First-principles data

When CdIn2Te4 (I-4) is measured, the band gap is 1.2 eV (295 K, photocurrent spectroscopy). GW (G₀W₀@r²SCAN) gives defect stannite CdIn2Te4 (start: r²SCAN) a theoretical energy gap of 1.6 eV.

DFT (r2SCAN) gives Cs2BiReO6 (#8) a mean atomic volume of 24 Å3/atom.

DFT (r2SCAN) predicts that FeSe (P4/nmm) has a DOS effective mass of electrons mde of 7.188 m_e, a lightest principal electron mass of 2.082 m_e, an electron effective mass in the heaviest direction of 6.404 m_e, a splitting between the lowest and next conduction bands at the conduction band minimum of 0.24 eV, a valence-band DOS effective mass of 4.086 m_e and a smallest principal effective mass of holes of 1.404 m_e.

DFT (r2SCAN) predicts that B2TeO6 (#14) has a volumetric mass density of 4.73 g/cm3 and a cohesive energy of 5.12 eV atom⁻¹.

r²SCAN+rVV10 predicts that Rb2Hg3Sn2F12 (#12) has an E_f of -2.4 eV atom⁻¹.

r²SCAN+rVV10 predicts that NaGaSeS (Ima2) has a static εr of 14.

r²SCAN+rVV10 gives AgHg2SbF6 (#162) a width of the transparency window above the lowest plasmon of 0.31 eV, a bandwidth of hyperbolic dispersion of 1.84 eV, a CIELAB chroma of 2, a L* colour parameter of 74, a red–green coordinate a* of 2 and a colour coordinate b* of 1.

r²SCAN+U gives Ni3MnO4 (Pm-3m) an E_f of -1.4 eV atom⁻¹.

DFT (r2SCAN) predicts that Li2FeNiH6 (#225) has a mean atomic volume of 7 Å3/atom.

r²SCAN+rVV10 predicts that ZrTe2Se (#11) has a Q_LSP (−ε′/ε″) at 1550 nm of 0.00, a power reflection coefficient at 1550 nm of 38 % and a polarization-dependent reflectance difference (1550 nm) of 20 points.

DFT (r2SCAN) gives LiRhSi4 (#140) a total magnetic moment per atom of 0.0 μB/atom.

a calculation of effective masses (r²SCAN on HSE06's structure, without spin-orbit coupling) gives Sr2CdAs2 (#59) a smallest principal effective mass of holes of 0.11 m_e, a largest principal effective mass of holes of 1.05 m_e, a vertical energy spacing from the valence band edge to the next band below of 0.36 eV, a minimum energy separation to the next conduction band for states near the CBM of 0.23 eV, a minimum VB1–VB2 splitting over states near the VBM of 0.29 eV and a larger of the average electron and hole effective masses in r2SCAN of 0.28 m_e.

In experiments on ThPb (tetragonal, related to α-ThSi2, I41/amd), the density is 12.51 g/cm³ (X-ray density, X-ray powder diffraction). DFT (PBEsol) gives ThPb (#225) a volumetric mass density of 11.13 g/cm3 and a density of states at the Fermi energy of 0.35 per eV per atom.

r²SCAN+rVV10 gives CsPdPtSe3 (C2/m) a theoretical energy gap of 1.3 eV.

HSE06+D3 gives LuBr3 (#194) a theoretical energy gap of 3.7 eV.

DFT (r2SCAN) predicts that NaNiSe (#129) has a volumetric mass density of 5.01 g/cm3, an energy relative to competing phases of 145 meV atom⁻¹, a cohesive energy of 3.36 eV atom⁻¹ and a density of states at the Fermi energy of 0.22 per eV per atom.